Simulation summary

Cu₂SnTe₃ [Imm2], (100)-oriented surface, 6.5 Å film | GGA-PBEsol | average DOS within approximately ±0.2 eV of the Fermi level: 0.382 states/eV per atom
Sr₂MgAu [P4/mmm] | r²SCAN | ΔHf: -0.40 eV/atom
TaPd [P4/nmm], antimony incorporated on the tantalum sublattice (Sb_Ta), 1 in 16 | PET-MAD-S 1.6 (machine-learned potential) | energy of substitution: 0.62 eV
Co₄AgSe₈ [I4̄m2], neutral selenium vacancy (V_Se) (3-fold site), 26-atom cell | GGA-PBEsol | average DOS within approximately ±0.4 eV of the Fermi level: 0.644 states/eV per atom
TaWSSe3 [P-6m2], neutral Se vacancy (site 3 of 3), 36-atom cell | r²SCAN+rVV10 | average DOS within approximately ±0.4 eV of the Fermi level: 0.409 states/eV per atom
Cu₄Zn₂SiGeS₈ [C2] | PET-OMAD-S (machine-learned potential) | ΔHf: -0.55 eV/atom
Al5N2PSb2 [Imm2] | HSE | calculated Eg: 0.00 eV
Y₂NO [R3̄m] | AM05 | average DOS within approximately ±0.4 eV of the Fermi level: 0.249 states/eV per atom
Ca₃Mg₄ [P6₃/m] | PET-OMat-S (machine-learned potential) | isotropic shear modulus μ (Hill approximation): 6.72 GPa | Young's modulus (Voigt–Reuss–Hill average): 18.43 GPa | stiffness matrix element C11: 29.06 GPa | stiffness matrix element C12: 22.43 GPa | stiffness matrix element C13: 16.27 GPa | stiffness matrix element C33: 46.43 GPa
Rh₄PtGa₅ [P4/mmm], neutral carbon interstitial (Cᵢ), 40-atom cell, from the pure elements | SevenNet-l3i5 (machine-learned potential) | formation enthalpy: 2.75 eV
In₃AlGa₂P₆ [Cm] | HSE | calculated Eg: 2.05 eV
CdHgTe₂ [P2₁/c], neutral cadmium vacancy (V_Cd), 32-atom cell | DSH | calculated max. energy gap near EF: 1.249 eV | calculated HOMO-LUMO gap: 1.249 eV
Rb₂VCl₃F [Immm] | HSE (remark: not the ground state) | calculated Eg: 3.23 eV
Cu₇BiO₁₂ [Im3̄], neutral copper vacancy (V_Cu) (4-fold site), 40-atom cell, from the pure elements | DFT-LDA (remark: doubtful: it includes the strain energy of another functional's geometry) | formation enthalpy: 5.00 eV
YB2C2 [I4/mcm], (101) surface, 6.4 Å film | GGA-PBEsol | surface energy per unit area: 1.92 J/m²
SrMnSb₂ [P4/nmm] | r²SCAN (remark: not the ground state) | average DOS within approximately ±0.2 eV of the Fermi level: 0.573 states/eV per atom | near-EF spin polarization: -13.04 % | highest spin magnetic moment among all atomic sites: 3.872 μB; vs experimental value: SrMnSb2 (orthorhombic Pnma): ordered moment 4 μB (single crystal, for Mn, 80 K, single-crystal neutron diffraction)